Benchmark for C12H6Se6 (C2/c)

Volume. Calculations give 15.27 Å³/atom with r2SCAN+D4, 15.13 Å³/atom with r2SCAN+D3(BJ), 15.32 Å³/atom with r2SCAN+D3(BJ)-ATM+SOC, 15.3 Å³/atom with rVV10, 14.69 Å³/atom with HSE06+D3(BJ), 17.42 Å³/atom with BEEF-vdW and 14.04 Å³/atom with DFT (LDA). In the lab it is 16.01 Å³/atom (295 K, diffraction).